At the PBEsol+DMFT level, VSCl (space group C2/m) (-0.8% uniaxial strain along [010]) shows a maximum PM-phase persistent d-shell moment of 0.701 Bohr magnetons, a largest instantaneous d-shell magnetic moment of 1.899 Bohr magnetons and a quasiparticle mass enhancement of 1.885.

According to DFT-LDA, Y2Ni2Zn (space group Immm) has a near-Fermi-level density of states (DOS, window half-width ≈ 0.2 eV) of 0.662 states/eV per atom.

According to r²SCAN, Ir3Si (space group I4/mcm) (-3% biaxial strain in the (110) plane) has a strain component in the direction normal to (110) of 2.879 %.

At the HSE level, layered perovskite Ca3Ti2O7 shows a calculated minimum direct band gap of 4.057 eV. Measurements on it find a band gap of 3.94 eV (single crystal, 300 K, optical absorption).